DFT results

Task: estimate the HSE06@PBE result for the (110) surface of BNbO4 [I41/amd] (6.5 Å film).
Answer: computed lowest direct bandgap 4.963 eV

Q: What does PBE+D3(BJ) give for a freestanding sheet of Ga2SeS [No. 160] (thickness 1 layer)?
A: The computed lowest direct bandgap is 2.334 eV.

Q: What does DFT (LDA) give for diamond cubic elemental silicon(1 1 1) surface (H-capped slab of thickness 6.3 Å)?
A: The computed lowest direct bandgap is 1.899 eV.
Experimentally, bulk Si (diamond, Fd-3m) has a smallest direct gap of 3.4 eV (approximate).

Q: What does HSE06@PBE give for Zn2SSe(11-20) surface [No. 160] (7.8 Å thin film)?
A: The computed lowest direct bandgap is 3.268 eV.

Q: What does DFT-PBEsol give for In2SrP2(11-20) surface [No. 194] (8.2 Å thin film)?
A: The computed lowest direct bandgap is 0.629 eV.

Q: What does HSEsol give for a (100) thin film of potassium aluminium tetrafluoride (KAlF4) (thickness ≈ 7 Å, indices referred to the ordered cell, Br substituted for the outermost F)?
A: The computed lowest direct bandgap is 5.690 eV.

Task: estimate the DFT-HSE06 result for InTaS2Se2 [Pm].
Answer: computed lowest direct bandgap 0.735 eV

Task: estimate the HSE06@PBE result for PdK2C2(11-20) surface [No. 164] (5.2 Å thin film).
Answer: computed lowest direct bandgap 1.843 eV
In experiments on bulk PdK2C2 (P-3m1), the smallest direct gap is 2.55 eV (powder, diffuse reflectance).

Q: What does HSE06@PBE give for the (0 0 1) face of lutetium orthotantalate (LuTaO4) [No. 13] (7.9 Å thin film)?
A: The computed lowest direct bandgap is 4.964 eV.

Task: estimate the PBE+D3(BJ) result for norsethite MgBaC2O6(11-20) surface [No. 166] (7.6 Å thin film).
Answer: computed lowest direct bandgap 3.793 eV

Task: estimate the HSE06@PBE result for W2Se3S [Cm].
Answer: computed lowest direct bandgap 1.782 eV

Task: estimate the r²SCAN+rVV10 result for Ga3AsN2 [Cmc21].
Answer: computed lowest direct bandgap 1.738 eV

Task: estimate the PBEsol+D3(BJ) result for the (11-20) surface of ZnSiN2 [P3m1] (7.6 Å film).
Answer: computed lowest direct bandgap 1.086 eV

Q: What does HSE06@PBE give for the (110) surface of MgZnHF3 [Cmcm] (13.5 Å film)?
A: The computed lowest direct bandgap is 7.134 eV.

Task: estimate the DFT-PBE result for the (010) surface of GeSi2N4 [P21/m] (5.9 Å film).
Answer: computed lowest direct bandgap 1.651 eV

Task: estimate the DFT-PBE result for the (11-20) surface of Mg2CdZnS4 [P3m1] (4.0 Å film).
Answer: computed lowest direct bandgap 3.031 eV